A Cd substitutional on Au in Zr2AuAg (I4/mmm, no. 139) (substituted fraction x = 1/8) was studied in SG4, where its substitution energy E_sub equals 0.84 eV.
Within r2SCAN+rVV10, NbNiCuAl (F-43m) is found to have an average DOS within approximately ±0.2 eV of the Fermi level of 0.528 states/eV per atom and an average band velocity magnitude at E_F of 3.975 10⁵ m/s.
Within PET-MAD-S 1.6 (machine-learned potential), VIr5 (Cmmm, no. 65) is found to have a formation energy per atom of -0.33 eV per atom.
Within LDA, the (110) surface plane of CsMoO3 (P21/m, no. 11) (8.0 Å thick film) is found to have a net magnetic moment μ of 0.20 μ_B/atom.
Within r2SCAN+SOC, the (100) surface plane of Hf2Ta3VC6 (C2/m, no. 12) (14.1 Å thick film) is found to have a work function φ of 3.48 eV.
Within HSE06, Al4GaN3As2 (P1, no. 1) is found to have an excess enthalpy over a mechanical mixture of C2 Ga5N3As2 and C2 Al5N3As2 of 16.42 meV per atom.
Within HSE06, the (100) surface of CsNaTe (P4/nmm) (13.1 Å film) is found to have a computed VBM–CBM gap of 2.46 eV.
Within PET-MAD-S 1.6 (machine-learned potential), Sc3As2Te (C2/m, no. 12) is found to have a bulk elastic modulus of 76 GPa.
Within PBEsol+DMFT, a K substitutional on Ba in Ba2HfMoO6 (Fm-3m, no. 225) (substituted fraction x = 1/8) is found to have a largest long-lived d-shell local moment in the paramagnetic state of 1.360 μB and a largest equal-time local magnetic moment of any d shell of 1.954 μB.
The (100) surface plane of AcZnPO (P4/nmm, no. 129) (14.3 Å thick film) was studied in r2SCAN+D3(BJ), where its ionization energy equals 3.84 eV.
Within PBEsol, LaMn7O12 (Im-3, no. 204) is found to have an average DOS within approximately ±0.4 eV of the Fermi level of 0.460 states/eV per atom, a spin polarisation in the vicinity of the Fermi level of -24.43 % and a highest spin moment of any atom of 3.429 μB. In the lab, LaMn7O12 (monoclinic quadruple perovskite I2/m, C2/m) shows an ordered moment of 3.86 μB (for Mn, 1.5 K, neutron powder diffraction).
Within PET-OMAD-S+D3(BJ) (machine-learned potential), a neutral Zn vacancy in ZnGa2S2Te2 (P1) (35-atom cell, from the pure elements) is found to have a defect formation energy of 1.76 eV.
An As substitutional on Te (site 3 of 3) in a sheet of Sb4STe5 (substituted fraction x = 1/10) was studied in GAM, where its highest spin moment of any atom equals 0.148 μB.
Within r2SCAN, In substituting for Zr in Zr2Sn2PtS10 (P-3m1) (1 in 6) is found to have a computed HOMO-LUMO gap of 0.000 eV.
Within DD-PBE0, a N substitutional on O (3-fold site) in Sr2InSbO6 (C2/m, no. 12) (substituted fraction x = 1/18) is found to have a computed widest band gap in the vicinity of the Fermi level of 3.209 eV, a computed HOMO-LUMO gap of 3.209 eV, a total magnetization of the cell of 1 μB and a highest spin moment of any atom of 0.724 μB. In experiments on undoped Sr2InSbO6 (P21/c), the band gap is 4.2 eV (powder, diffuse reflectance).
Within r2SCAN, the (11-20) surface plane of Sc4Ru2PdGa (R-3m, no. 166) (9.1 Å thick film) is found to have an average DOS within approximately ±0.2 eV of the Fermi level of 0.652 states/eV per atom.
An Au substitutional on Pd in Mg3Pd3In (R-3m, no. 166) (substituted fraction x = 1/12) was studied in r2SCAN, where its substitution energy E_sub equals 0.51 eV.
The (001) surface plane of perovskite cadmium metastannate (11.0 Å thick film) was studied in r2SCAN+rVV10, where its ionization energy equals 6.87 eV.
Within r2SCAN, the (001) surface plane of NbIr (P21/m, no. 11) (4.9 Å thick film) is found to have an average DOS within approximately ±0.2 eV of the Fermi level of 0.655 states/eV per atom.
Within r2SCAN, a neutral vacancy on the Cu sublattice in Au5Cu (P-62m, no. 189) (Cu-rich case, periodic cell with 36 atoms) is found to have a defect formation energy of 0.48 eV.
A S substitutional on O (3-fold site) in Y6BiO12 (R-3, no. 148) (4.17% S-doped) was studied in r2SCAN+SOC, where its average DOS within approximately ±0.4 eV of the Fermi level equals 0.001 states/eV per atom.
Within v2-sregTM, a P substitutional on O (site 3 of 4) in h-yttrium indium oxide (substituted fraction x = 1/18) (remark: doubtful) is found to have a computed widest band gap in the vicinity of the Fermi level of 0.450 eV. As measured, undoped YInO3 (P63cm) has a band gap of 3.8 eV (powder, diffuse reflectance edge).
The (101) surface plane of CuGa2Te4 (I-42m, no. 121) (5.2 Å thick film) was studied in r2SCAN, where its E_surf equals 0.42 J m⁻².
Within r2SCAN+SOC, a W substitutional on Nb in Cr3Si-type Nb3Rh (4.17% W-doped) is found to have an average DOS within approximately ±0.4 eV of the Fermi level of 0.841 states/eV per atom.